- ZrSiC₂ (R3m, no. 160): HSE06@PBE calculated smallest direct gap 1.793 eV
- zincblende magnesium selenide (F4̄3m, no. 216): GW (G0W0@PBEsol) calculated smallest direct gap 4.060 eV [experiment: band gap = 4.05 eV (zinc blende, 300 K)]
- CuAu-ordered GaAlAs₂: DFT (LDA) calculated smallest direct gap 1.047 eV
- calcium cyanamide (R3̄m, no. 166), +1.5% [0001] uniaxial strain: HSE06@PBE calculated smallest direct gap 5.691 eV
- cubic K2SiF6 (Fm-3m), at 6 GPa: HSE06@PBE calculated smallest direct gap 10.79 eV [experiment: K2SiF6 (Fm-3m) at ambient pressure: optical gap = 9.6 eV (powder, 7.3 K, exciton peak in synchrotron VUV luminescence excitation spectrum)]
- Na2Te (Fm-3m): GW (G0W0@PBE) calculated smallest direct gap 3.501 eV
- BN (F-43m): rVV10 calculated smallest direct gap 8.744 eV [experiment: BN (hexagonal (layered), P63/mmc): smallest direct gap = 6.42 eV (film, 300 K, photocurrent excitation spectroscopy)]
- CdZnS2 (P-4m2): BLYP calculated smallest direct gap 1.253 eV
- OsAl2 (I4/mmm): GW (G0W0@PBEsol) calculated smallest direct gap 1.886 eV
- LaNbS₄ (C2/c, no. 15): DFT-PBEsol calculated smallest direct gap 0.353 eV
- In₂AlN₃ (I4̄m2, no. 119), +3.6% [001] uniaxial strain: HSE06@PBE calculated smallest direct gap 1.396 eV
- InAlN2 (R3m): RPBE calculated smallest direct gap 0.971 eV [experiment: Al0.5In0.5N (alloy, wurtzite, P63mc): optical gap = 2.56 eV (film, sputtered on sapphire, degenerate n-type 10^20-10^21 cm-3, Burstein-Moss shifted)]
- silicon carbide (P6̄m2, no. 187), (0001) in-plane biaxial strain of -1.5%, no out-of-plane cell relaxation: LDA (VWN) calculated smallest direct gap 1.922 eV [experiment: unstrained SiC (3C, F-43m): smallest direct gap = 6.0 eV (298 K)]
- rocksalt barium selenide, biaxially strained by -1% in the (001) plane: DFT-PBEsol calculated smallest direct gap 1.968 eV [experiment: unstrained BaSe (NaCl type, Fm-3m): smallest direct gap = 3.66 eV (single crystal, 2 K, direct gap at X point)]
- zinc-blende BP (F-43m), at 12 GPa: GW (G0W0@PBE) calculated smallest direct gap 4.365 eV [experiment: BP (F-43m): smallest direct gap = 4.25 eV (film, photo- and electroreflectance)]
- InAl2P2As (P3m1): DFT (LDA) calculated smallest direct gap 1.148 eV